* In₅Pd₂Sr [Immm, no. 71]: PBEsol V/N 23.0 Å³ per atom
* Cu₂Ti [Fd-3m, no. 227]: PBEsol (remark: doubtful: two programs disagree under PBEsol) largest single-site spin moment (m_max) 1.189 μ_B
* ZnCd₃SeTe₃ [Cm, no. 8]: Stillinger-Weber (force field) V/N 30.9 Å³ per atom
* In₇P₂As₃Sb₂ [R3m, no. 160], uniaxially strained by -0.75% along [1-100]: GFN1-xTB (tight binding) strain energy 0.175 meV atom⁻¹, tension-positive uniaxial stress -0.263 GPa
* Ti5Pt [Cmmm]: PBEsol Debye temperature Θ_D from the average sound velocity 304.7 K
* ZnMg₄O₅ [I4/mmm, no. 139], (001) biaxial strain, ε = +1.2%: PBEsol V/N 9.6 Å³ per atom
* In₄Ag₂Sc [P4/mmm, no. 123]: PBEsol (remark: without LO-TO splitting) highest Γ-point phonon frequency 213 cm⁻¹
* GaAlY₆Se₄ [C2/m, no. 12]: r2SCAN d_min(Al–first shell) 2.931 Å, distance from Al to its farthest first-shell neighbor 2.961 Å
* C15 Co₂Yb, (001) biaxial strain, ε = +3%: SOGGA (remark: 4f moments left out) density of electronic states g(E) within roughly 0.2 eV on either side of the Fermi level 1.388 states/eV per atom, spin polarization near E_F -52.03 %, largest single-site spin moment (m_max) 1.252 μ_B, strain energy 4.109 meV atom⁻¹, average in-plane stress (σ_xx + σ_yy)/2 (tensile > 0) 2.011 GPa
* ilmenite nickel titanate, uniaxially strained by -0.5% along [0001]: r2SCAN+rVV10 (remark: not the ground state) V/N 9.9 Å³ per atom [experiment: unstrained NiTiO3 (R-3): volume = 10.08 Å³/atom (diffraction)]
* CrW₃ [Pm-3n, no. 223]: rMS-RPBEl (remark: doubtful) density of electronic states g(E) within roughly 0.2 eV on either side of the Fermi level 0.398 states/eV per atom
* Ga₄P₂AsSb [P3m1, no. 156], in the Al₄P₂AsSb lattice: r2SCANh theoretical bandgap energy 0.35 eV
* Pt₄Ti₃ [I4/mmm, no. 139]: PBEsol bulk modulus B_0 196 GPa
* Tl4O4ClFI2 [Fmm2]: rVV10 bulk modulus B_0 30 GPa
* AlCuSeTe [Cc, no. 9]: PET-OMAD-S (machine-learned potential) Voigt–Reuss–Hill shear modulus 24.02 GPa, E_VRH 63.78 GPa, Poisson's ratio (Voigt–Reuss–Hill average) 0.328, polycrystalline longitudinal sound velocity 4.267 km/s, transverse wave speed c_T in a polycrystalline solid 2.161 km/s, Debye temperature Θ_D from the average sound velocity 250.1 K
* Ti₂Ag₄S₂Te₃Se [P1, no. 1]: AM05 theoretical bandgap energy 0.00 eV
* Cs₂GeCl₅Br [I4mm, no. 107], uniaxially strained by +1.6% along [110]: r2SCAN V/N 31.8 Å³ per atom
* SnCuY [P6₃mc, no. 186]: SevenNet-l3i5 (machine-learned potential) minimum optical phonon frequency ω_min at the Γ point (imaginary modes negative) 91.87 cm⁻¹
* AgTlGeH6 [P312]: AM05 density of electronic states g(E) within roughly 0.2 eV on either side of the Fermi level 0.100 states/eV per atom
* orthorhombic antimony selenide [Pnma, no. 62], uniaxial strain ∥ [001]: +2%, transverse dimensions constant: HSE06+D3 theoretical E_g^dir 1.560 eV, strain energy 1.162 meV atom⁻¹, tension-positive uniaxial stress 0.691 GPa [experiment: unstrained Sb2Se3 (orthorhombic, Pnma): smallest direct gap = 1.17 eV (298 K)]
* Mg2CdZn3O6 [P3m1], -1.6% biaxial strain in the (10-10) plane: LDA strain energy 5.698 meV atom⁻¹, average in-plane stress (σ_xx + σ_yy)/2 (tensile > 0) -5.970 GPa
* cobalt digermanide [Fm-3m, no. 225], in the CoSi₂ lattice: optB88-vdW density of electronic states g(E) within roughly 0.2 eV on either side of the Fermi level 0.393 states/eV per atom, average band velocity magnitude at E_F 6.820 10⁵ m/s, largest single-site spin moment (m_max) 0.000 μ_B
* Ge₄SSe₃ [R-3m, no. 166]: r2SCAN minimum optical phonon frequency ω_min at the Γ point (imaginary modes negative) -124.4 cm⁻¹
* AlV₆Ge [Pm-3, no. 200]: r2SCAN+rVV10 formation energy -0.29 eV/atom